MACE-MPA-0 (machine-learned potential) predicts that ordered K0.5Na0.5HO (#6) has a cell volume per atom of 15.2 Å³/atom.

Measurements on MoSi2 (I4/mmm) find a volume of 13.42 Å³/atom (diffraction). AM05 predicts that β-MoSi2 (#180) has a cell volume per atom of 13.1 Å³/atom.

DFT-PBE predicts that ordered Mg0.25Cd0.25Zn0.5O (#156) ((0001)-plane biaxial strain: +1.5%) has a cell volume per atom of 13.6 Å³/atom.

SevenNet-0+D3(BJ) (machine-learned potential) predicts that ordered Ca0.5Ba0.5Hf0.5Zr0.5O3 (#6) (+1% strain applied along the [100] axis) has a cell volume per atom of 14.4 Å³/atom.

PET-OMat-S (machine-learned potential) predicts that ordered Ge0.375Si0.625 (#156) has a cell volume per atom of 21.5 Å³/atom.

DFT (r2SCAN) predicts that Ge2Si (#156) has a cell volume per atom of 21.9 Å³/atom.

GFN1-xTB (tight binding) predicts that ordered Ge0.125Si0.875 (#121) ((001)-plane biaxial strain: -0.5%) has a cell volume per atom of 22.2 Å³/atom.

MACE-MPA-0 (machine-learned potential) predicts that Pb3CdTe4 (#74) has a cell volume per atom of 33.9 Å³/atom.

PET-MAD-S 1.6+D3(BJ) (machine-learned potential) gives ordered Ba0.5Sr0.5TiO3 (#99) ((001)-plane biaxial strain: -0.8%) a cell volume per atom of 12.2 Å³/atom.

DFT (LDA) predicts that Pb3C2Ge (#156) has a cell volume per atom of 20.5 Å³/atom.

PET-OMat-S (machine-learned potential) predicts that Ac2ZnSn (#225) has a cell volume per atom of 32.3 Å³/atom.

When LaCoO3 (Pm-3m) at ambient pressure is measured, the volume is 11.15 Å³/atom (diffraction). PET-OMat-S (machine-learned potential) gives cubic LaCoO3 (Pm-3m) (at 1.5 GPa) a cell volume per atom of 11.2 Å³/atom.